We ran r²SCAN on Ca5Au4Mg (P4/mmm) (+2.4% uniaxial strain along [001]) and found that its atomic volume is 25 A^3/atom.
We ran MACE-MPA-0 (machine-learned potential) on Ni4In3 (I4/mmm) (remark: doubtful: it relaxed to a cell whose proportions differ from the given one's by over 8%) and found that its elastic stiffness coefficient c44 is 29.56 GPa and its isotropic Poisson ratio (VRH) is 0.410.
When YAlO3 (Pnma) (+3% biaxial strain in the (100) plane) is calculated with r²SCAN, the maximum first-shell O–neighbour separation r_max is 1.956 Å and the strain along the (100) plane normal is -2.297 %.
We ran HSE06+D3(BJ) on C18H10F2N2O4 (P-1) and found that its atomic volume is 10 A^3/atom. Experimentally, C18H10F2N2O4 (P-1) has a volume of 10.92 Å³/atom (293 K, diffraction).
When MgCd2SSe2 (Cm) is calculated with PBEsol (remark: doubtful), the mean electronic dielectric constant ε∞ is 6.107 and the mean long-wavelength refractive index is 2.471.
We ran SevenNet-l3i5 (machine-learned potential) on Ba2CuO2F2 (I4/mmm) (at 4 GPa) and found that its atomic volume is 16 A^3/atom.
When Pd7Cu (Fm-3m) is calculated with PBEsol, the atomic volume is 14 A^3/atom.
When Sr2Mn3Sb2O2 (I4/mmm) (spins ferromagnetic) is calculated with PBEsol, the formation energy from the elements is -1.1 eV atom⁻¹.